Calculated properties

Bi2Se3 [Pnma], -3% biaxial strain in the (010) plane | PBE+D3(BJ) | electron band mass: 0.24 m0 [lab value: unstrained Bi2Se3 (R-3m): electron mass 0.155 m_e]
In2HfGeO7 [Cm] | LAK (remark: doubtful: it includes the strain energy of another functional's geometry) | formation energy per atom: -2.47 eV per atom
Na3SbSeS3 [R3m], -2.25% biaxial strain in the (0001) plane | DFT-r2SCAN | direction-averaged hole mass mh (harmonic mean): 0.935 m0 | E(ε) − E(0): 3.255 meV/atom | half-trace of the in-plane stress tensor (compression negative): -1.004 GPa
LaTe [Fm-3m], on the lattice of YTe | LAK | density of electronic states g(E) within roughly 0.2 eV on either side of the Fermi level: 0.566 states/eV per atom | avg. Fermi velocity vF: 7.870 10⁵ m/s
GaSe, sheet | PBE0@PBE | calculated minimum direct band gap: 3.593 eV
YB6 [Pm-3m], lattice fixed to that of LaB6 | DFT-r2SCAN (remark: without LO-TO splitting) | highest Γ-point phonon frequency: 1263 1/cm
WMoO4 [P-6m2], uniaxially strained by -0.5% along [1-100] | DFT (LDA) | calculated minimum direct band gap: 1.240 eV
Pt3TeSe5 [P3m1], biaxially strained by +1.5% in the (0001) plane | PBE+D3(BJ) (remark: doubtful: the average over energy may be far from the value at the Fermi level itself, and can even change the other way) | density of electronic states g(E) within roughly 0.2 eV on either side of the Fermi level: 0.290 states/eV per atom
α-quartz SiO2 [P3121] | DFT-PBE | mean atomic volume: 13.4 Å³ per atom [lab value: volume 12.56 Å³/atom (diffraction)]
MgSiP2 [R-3m] | MACE-MPA-0 (machine-learned potential) | mean atomic volume: 16.6 Å³ per atom [lab value: MgSiP2 (I-42d): volume 20.65 Å³/atom (diffraction)]
MgHgSeTe [R3m] | MACE-MPA-0 (machine-learned potential) | C44: 10.63 GPa | polycrystalline Poisson's ratio ν (Hill average): 0.336 | polycrystalline longitudinal sound velocity: 3.164 km/s | transverse sound velocity vt of the polycrystalline aggregate: 1.574 km/s | Debye temperature derived from elastic moduli: 165.2 K
YAl2N3 [P-3m1] | PET-MAD-S 1.6 (machine-learned potential) | C44: 137.9 GPa | polycrystalline Poisson's ratio ν (Hill average): 0.232 | polycrystalline longitudinal sound velocity: 8.854 km/s | transverse sound velocity vt of the polycrystalline aggregate: 5.231 km/s | Debye temperature derived from elastic moduli: 792.4 K
HfWTa2Si4 [Pm] | DFT (LDA) | mean atomic volume: 14.9 Å³ per atom
CdZnTe2 [P-4m2], +1.6% [001] uniaxial strain, lateral dimensions fixed | Stillinger-Weber (force field) | E(ε) − E(0): 1.637 meV/atom | uniaxial stress (tension positive): 1.052 GPa
Au [Fm-3m] | SevenNet-l3i5 (machine-learned potential) | bulk elastic modulus: 139 GPa [lab value: bulk modulus 173.2 GPa (298 K, isothermal)]
RuFe2Pd [P4/mmm] | DFT-PBEsol (remark: not the ground state) | total magnetic moment per atom: 1.72 μB/atom
Li4TaBiNb2O12 [R3], +3% uniaxial strain along [0001] | optB88-vdW (remark: doubtful) | direction-averaged hole mass mh (harmonic mean): 1.972 m0
cubic ZrO2 | MACE-MPA-0 (machine-learned potential) | mean atomic volume: 11.4 Å³ per atom [lab value: volume 10.99 Å³/atom (diffraction)]
CaMg2Sb2 [P-3m1], biaxially strained by +2.4% in the (10-10) plane | DFT-PBEsol | lattice constant c: 7.632 Å | calculated density: 3.849 g/cc | avg. NN distance rNN: 2.917 Å | shortest Ca–X distance (X in the first shell): 3.233 Å | longest center-to-vertex distance in the Ca coordination polyhedron: 3.291 Å | strain component in the direction normal to (10-10): -1.519 % [lab value: unstrained CaMg2Sb2 (Al2CaSi2 type, P-3m1): density 3.95 g/cm³ (direct density measurement); unstrained CaMg2Sb2 (P-3m1): a = 4.66, c = 7.58 Å (diffraction)]
Zr2N2O [P21/m], -1.5% biaxial strain in the (001) plane | PET-MAD-S 1.6 (machine-learned potential) | lowest zone-centre optic mode frequency (negative when imaginary): -64.65 1/cm
Zr6Fe7In16 [I4/mmm] | DFT-PBE | formation energy per atom: 0.02 eV per atom
zinc-blende MnAs | DFT-PBEsol | formation energy per atom: 0.34 eV per atom [lab value: MnAs (P63/mmc): formation enthalpy -13.7 kcal/mol (298 K)]
NaMnBi [P4/nmm] | DFT (LDA) | electron band mass: 1.22 m0
NiHgAl4 [R-3m] | MACE-MPA-0 (machine-learned potential) | mean atomic volume: 17.7 Å³ per atom